When RbCrS2 [R3m] (-1% biaxial strain in the (10-10) plane) is calculated with DFT-PBEsol, the net magnetic moment is 0.75 μB per atom.

When MoTaHf₂S₄Se₄ [No. 12] is calculated with PBEsol+SOC (remark: not the ground state), the net magnetic moment is 0.00 μB per atom.

When CoC₂N₂S₂ [No. 12] (at a pressure of 1 GPa) is calculated with r²SCAN+rVV10, the net magnetic moment is 0.43 μB per atom.

In the lab, unstrained FeMnB2 (alloy, Pnma) shows a saturation moment per atom of 0.6816 μB (magnetometry). When FeMnB₂ [No. 38] (+4.5% (001) biaxial strain) is calculated with AM05, the net magnetic moment is 0.78 μB per atom.